| Compound | Space group | Case | Theory | Remark | Result | measured |
|---|---|---|---|---|---|---|
| rock-salt HfC | Fm-3m | (110) surface, 8.1 Å film | LDA (VWN) | - | near-Fermi-level density of states (DOS, window half-width ≈ 0.2 eV) 0.438 states/eV per atom | - |
| nickel monosilicide (NiSi) | No. 59 | (010) facet, slab thickness = 9.9 Å | WC | - | near-Fermi-level density of states (DOS, window half-width ≈ 0.2 eV) 0.373 states/eV per atom | - |
| AlPt (101) surface | No. 123 | slab thickness = 12.8 Å | WC | - | near-Fermi-level density of states (DOS, window half-width ≈ 0.2 eV) 0.278 states/eV per atom | - |
| 4H-Ag | P63/mmc | (0001) surface, 11.7 Å film | PBEsol | - | near-Fermi-level density of states (DOS, window half-width ≈ 0.2 eV) 0.287 states/eV per atom | - |
| PbSnSi3CGe4 | No. 8 | - | PBE | - | near-Fermi-level density of states (DOS, window half-width ≈ 0.2 eV) 0.145 states/eV per atom | - |
| CoTi | - | (110) film, about 8 Å thick | PBEsol | - | near-Fermi-level density of states (DOS, window half-width ≈ 0.2 eV) 0.877 states/eV per atom | - |
| TaPbSe2 | P-6m2 | (11-20) surface, 5.1 Å film | PW91 | - | near-Fermi-level density of states (DOS, window half-width ≈ 0.2 eV) 0.564 states/eV per atom | - |
| 4H-niobium(IV) selenide | - | sheet, 1 monolayer | PBEsol | - | near-Fermi-level density of states (DOS, window half-width ≈ 0.2 eV) 0.853 states/eV per atom | - |
| iron monoselenide (FeSe) | No. 129 | sheet, 3-layer stack | revPBE | doubtful | near-Fermi-level density of states (DOS, window half-width ≈ 0.2 eV) 0.737 states/eV per atom | - |
| AlCu2Au (110) surface | No. 47 | slab thickness = 4.4 Å | vdW-DF2 | - | near-Fermi-level density of states (DOS, window half-width ≈ 0.2 eV) 0.279 states/eV per atom | - |
| Sn3Hg | No. 194 | - | PBEsol | doubtful | near-Fermi-level density of states (DOS, window half-width ≈ 0.2 eV) 0.454 states/eV per atom | - |
| CSi3 (11-20) surface | No. 156 | slab thickness = 5.1 Å | PBE | - | near-Fermi-level density of states (DOS, window half-width ≈ 0.2 eV) 0.442 states/eV per atom | - |
| In2Cu2AuNi (11-20) surface | No. 156 | slab thickness = 6.6 Å | PBEsol | - | near-Fermi-level density of states (DOS, window half-width ≈ 0.2 eV) 0.401 states/eV per atom | - |
| InAgPdLi (110) surface | No. 216 | slab thickness = 4.5 Å | PBE | - | near-Fermi-level density of states (DOS, window half-width ≈ 0.2 eV) 0.313 states/eV per atom | - |
| barium manganese arsenide (BaMn2As2) | No. 139 | (101) facet, slab thickness = 7.5 Å | PBE | not the ground state | near-Fermi-level density of states (DOS, window half-width ≈ 0.2 eV) 0.691 states/eV per atom; degree of spin polarisation around EF 9.27 %; max. atomic spin moment ms 2.964 μB | - |
| PdMnGe (10-10) surface | No. 189 | slab thickness = 16.3 Å | PBEsol | - | near-Fermi-level density of states (DOS, window half-width ≈ 0.2 eV) 0.422 states/eV per atom; degree of spin polarisation around EF -27.09 %; max. atomic spin moment ms 3.541 μB | - |
| PtNiSi2 | Pmn21 | (100) surface, 10.5 Å film | r2SCAN | - | near-Fermi-level density of states (DOS, window half-width ≈ 0.2 eV) 0.327 states/eV per atom | - |
| TaVO4 | No. 65 | - | r2SCAN | - | near-Fermi-level density of states (DOS, window half-width ≈ 0.2 eV) 0.341 states/eV per atom; degree of spin polarisation around EF 96.95 %; max. atomic spin moment ms 1.479 μB | - |
| NiAs-type vanadium monophosphide (10-10) surface | - | slab thickness = 5.4 Å | MS2 | - | near-Fermi-level density of states (DOS, window half-width ≈ 0.2 eV) 0.887 states/eV per atom | - |
| fcc cobalt metal | - | - | PBE | - | near-Fermi-level density of states (DOS, window half-width ≈ 0.2 eV) 1.125 states/eV per atom; average Fermi velocity 3.816 10⁵ m/s; degree of spin polarisation around EF -73.45 %; max. atomic spin moment ms 1.677 μB | Co (cubic close-packed (fcc), nanocrystalline, Fm-3m): ordered moment = 1.8 μB (film, 21.6 nm, for Co, 300 K, SQUID magnetometry) |
| yttrium hexaboride (YB6) | No. 221 | (111) facet, slab thickness = 11.8 Å | PBEsol | - | near-Fermi-level density of states (DOS, window half-width ≈ 0.2 eV) 0.105 states/eV per atom | - |
| RuCoNiSi6 | Imm2 | (100) surface, 5.7 Å film | r2SCAN | - | near-Fermi-level density of states (DOS, window half-width ≈ 0.2 eV) 0.358 states/eV per atom | - |
| ReHfSi | No. 189 | - | r2SCAN | - | near-Fermi-level density of states (DOS, window half-width ≈ 0.2 eV) 0.244 states/eV per atom | - |
| Al2Cu2Pt | - | (001) film, ~13 Å thick ({110} of the parent tetragonal lattice), outermost Cu replaced by Ni | AM05 | - | near-Fermi-level density of states (DOS, window half-width ≈ 0.2 eV) 0.312 states/eV per atom | - |